| compound | symmetry | system | theory | result | experiment |
|---|---|---|---|---|---|
| famatinite-type Cu$_{3}$AsSe$_{4}$ | - | - | DFT (r2SCAN) | electrical resistivity at 300 K 70.3 micro-ohm cm | - |
| BaTiOF4 | Pbcm | - | DFT (r2SCAN) | ρ 4.70 g cm⁻³; energy above the convex hull of competing phases -25 meV atom⁻¹; cohesive energy 5.78 eV/atom | - |
| monoclinic KTbGeS$_{4}$ | P2$_{1}$ | - | DFT (r2SCAN) | V/N 25.6 Å^3/atom | volume = 25.19 Å³/atom (298 K, diffraction) |
| orthorhombic copper germanium sulfide | Cmc2$_{1}$ | temperature: 300 | Boltzmann equation in r2SCAN | directionally averaged lattice contribution to the thermal conductivity at 300 K (DFT, r2SCAN) 6.57 W/m·K; κ$_{lat}$ along the lowest-conductivity axis (T = 300 K, BTE, r²SCAN) 6.46 W/m·K; κ$_{ph}$ anisotropy ratio (max/min, 300 K, r2SCAN-BTE) 1.04; mean phonon Γ/ω at 300 K (r2SCAN BTE) 3.42 %; proportion of κ$_{L}$ due to wave-like phonon tunnelling at 300 K (Boltzmann equation, r2SCAN) 2.07 % | Cu2GeS3 (high-temperature modification, F-43m): thermal conductivity = 1.2 W/(m K) (sample with excess S) |
| monoclinic ordered Ga$_{0.75}$Al$_{0.25}$N | Pm | - | HSE06 with spin-orbit coupling where it matters, at 300 K | HSE06 density-of-states hole mass m$_{dh}$ 1.73 m₀ | - |
| trigonal ZrTa$_{2}$C$_{3}$ | P-3m1 | wavelength: 633, thickness: 10 | PBEsol, from the optical spectrum | free-carrier plasma energy 6.27 eV | - |
| monoclinic CaSc$_{2}$Te$_{4}$ | P2/m | - | Boltzmann equation in the hybrid HSE06 | coherence (tunnelling) conductivity normalised to total κ$_{L}$ at 300 K (HSE06 + BTE) 3.48 %; highest-to-lowest directional ratio of lattice thermal conductivity κ$_{l}$ at 300 K obtained by solving the BTE with HSE06 2.30; HSE06-BTE phonon thermal conductivity at 300 K, minimised over all directions 2.09 W/m·K; mode-averaged phonon linewidth normalized by frequency at 300 K with the HSE06 hybrid functional 1.9 %; average κ$_{L}$ at 300 K (HSE06, BTE) 3.70 W/m·K | - |
| orthorhombic Bi$_{2}$TiO$_{5}$ | Cmc2$_{1}$ | - | PBE0 | net magnetic moment μ 0.00 μ_B/atom | - |
| tetragonal Hf$_{4}$CN | I4$_{1}$md | - | r2SCAN+rVV10 | formation energy from the elements -1.08 eV/atom | - |
| monoclinic InGa$_{2}$Te$_{3}$ | C2/m | - | strained cells' stresses (r2SCAN) | P-wave modulus (AMSET input) 27 GPa | - |
| orthorhombic LaAg$_{4}$Si$_{2}$ | Cmmm | (131) face | DFT (r2SCAN) | surface energy 0.99 J/m^2 | - |
| Cs2CdSnTe4 | I-4 | - | DFT (r2SCAN) | bulk modulus B$_{0}$ 16 GPa | - |